First-principles data

1. Mg3Y6AlIn2 [Immm]: PBEsol V/N 25.1 A^3/atom
2. NbAuLi [Cmme]: HISS V/N 17.0 A^3/atom
3. ZrTi [P-3m1], superlattice with 2/2 periodicity: EAM (force field) V/N 20.6 A^3/atom
4. ZrSSe [C2/m]: optPBE-vdW V/N 25.9 A^3/atom
5. strontium orthostannate [Pbam]: PBEsol+D3(BJ) V/N 14.4 A^3/atom
6. Pd5Ni [P4/mmm]: BEEF-vdW V/N 15.1 A^3/atom
7. Cu2InAuSn2 [P-4m2]: HSE06 V/N 20.4 A^3/atom
8. ZrW2MoSi8 [Pmmm]: r2SCAN V/N 14.1 A^3/atom
9. K2ZnSe2 [Ibam]: r²SCAN+D3(BJ) V/N 28.6 A^3/atom
10. Nb4CSb2P [P-3m1]: LAK V/N 18.2 A^3/atom
11. MgAgPtZn [F-43m]: PBEsol V/N 15.3 A^3/atom
12. cubic calcium hexafluorozirconate, ε_biax = +0.8% in the (001) plane: r2SCAN V/N 19.7 A^3/atom
13. La2YSc [Pmmm]: PBEsol (remark: doubtful: it relaxed to a cell whose proportions differ from the given one's by over 8%) V/N 30.6 A^3/atom
14. SrCaLi [P4/nmm]: r2SCAN V/N 41.5 A^3/atom
15. KRbS [P42/mmc]: HSE06 V/N 36.9 A^3/atom
16. Hg4SiGe3Te4 [P3m1], ε_biax = -1.5% in the (0001) plane: r²SCAN+SOC V/N 27.1 A^3/atom
17. cubic calcium metasilicate perovskite [Pm-3m]: r2SCAN V/N 9.1 A^3/atom [expt.: CaSiO3 (P-1): volume = 12.56 Å³/atom (diffraction)]
18. MgPb2I6 [C2/m], +1.5% strain applied along the [010] axis: rVV10 V/N 40.9 A^3/atom
19. titanium phosphide [Fm-3m]: r2SCAN V/N 15.5 A^3/atom
20. Pb4SSeTe2 [R-3m]: PET-MAD-S 1.6 (machine-learned potential) V/N 31.6 A^3/atom
21. Au3In [Pm-3m]: PBEsol V/N 17.9 A^3/atom [expt.: Au3In (Pmmn): volume = 17.98 Å³/atom (diffraction)]
22. LaPdZnGe2 [I-4m2], ε_biax = +2% in the (110) plane: BEEF-vdW V/N 20.5 A^3/atom
23. MgCu2ZnGa2 [P-3m1]: BEEF-vdW V/N 15.8 A^3/atom
24. Cu2ZnSiS2Se2 [Fmm2], at a pressure of 6 GPa: HSE06 V/N 18.5 A^3/atom
25. Ni2SiO4 [Fd-3m], -1.6% biaxial strain in the (110) plane: r²SCAN+rVV10 V/N 9.1 A^3/atom [expt.: unstrained Ni2SiO4 (Fd-3m): volume = 9.30 Å³/atom (293 K, diffraction)]
26. Li2InGaSe4 [I-4], +3% uniaxial strain along [001]: rev-vdW-DF2 V/N 25.1 A^3/atom
27. AgH3NBr [P21/m]: TM V/N 13.1 A^3/atom [expt.: volume = 13.75 Å³/atom (100 K, diffraction)]
28. Sc6Sb2PS3 [C2/m]: PET-OMAD-S (machine-learned potential) V/N 19.7 A^3/atom
29. CdHg2Zn3S6 [P3m1]: PBEsol+U V/N 21.9 A^3/atom
30. Ni2Te [Cmcm]: LDA V/N 16.4 A^3/atom
31. TiWSi2C4 [P3m1]: r²SCAN+SOC V/N 11.6 A^3/atom
32. MoPtTe4 [P-3m1]: rVV10 V/N 27.1 A^3/atom